First-principles data

crystal, symmetry, case, functional, theoretical Eg^dir [eV], experiment
Pb2SnSe3, P-3m1, "(11-20) surface, 4.3 Å film", HSE06, 1.952, "Pb2SnSe3 (alloy, Fm-3m): band gap 0.1 eV (film, doped, 2 K, infrared Landau-level magneto-spectroscopy)"
claudetite (arsenic trioxide), "P2₁/c, monoclinic", "2D form, 1 layer", PBE+D3(BJ), 4.274, "bulk As2O3 (monoclinic, P21/c): band gap 4.0 eV"
HfTiS4, Pc, "(010) surface, 18.6 Å film", revPBE, 0.832, -
In₂Al₃P₄As(100) slab, "Imm2, orthorhombic", 6.0 Å film, PBEsol, 0.772, -
GeSiO₄, "C222₁, orthorhombic", -, HSE06@PBE, 6.124, -
bulk Janus 3R-MoSSe, -, "2D form, 3 layers", HSE03, 0.988, -
BiSbSeTe₂, "R3m, rhombohedral", "2D form, 1 layer", PBE0@PBE, 1.898, -
magnesium zinc sulfide MgZn₂S₃, -, "(010)-oriented slab, about 12 Å thick ({110} on the underlying cubic axes)", PBE0@PBE, 4.616, -
cubic boron antimonide(110) slab, -, 3.7 Å film, PBEsol, 1.630, -
thallium indium aluminum bromide TlInAl₂Br₈, "P1̄, triclinic", "2D form, 2 layers", LDA, 2.201, -
rock-salt BaTe, Fm-3m, -, HSE06@PBE, 2.716, -
BiSbTe₃, "R3m, rhombohedral", "2D form, 1 layer", PBE+D3(BJ), 1.052, -
magnesium fluoride(001) slab, "Pa3̄, cubic", 9.9 Å film, PBEsol, 5.573, bulk MgF2 (P42/mnm): band gap 12.4 eV (reflectance)
InAl₂P₂As(100) slab, "Imm2, orthorhombic", 4.0 Å film, PBE0@PBE, 3.467, -
cesium hexafluorosilicate, "Fm3̄m, cubic", -, vdW-DF2, 7.002, -
In₂Al₃P₃As₂(112̄0) slab, "R3m, rhombohedral", 8.1 Å film, revPBE+D3(BJ), 1.634, -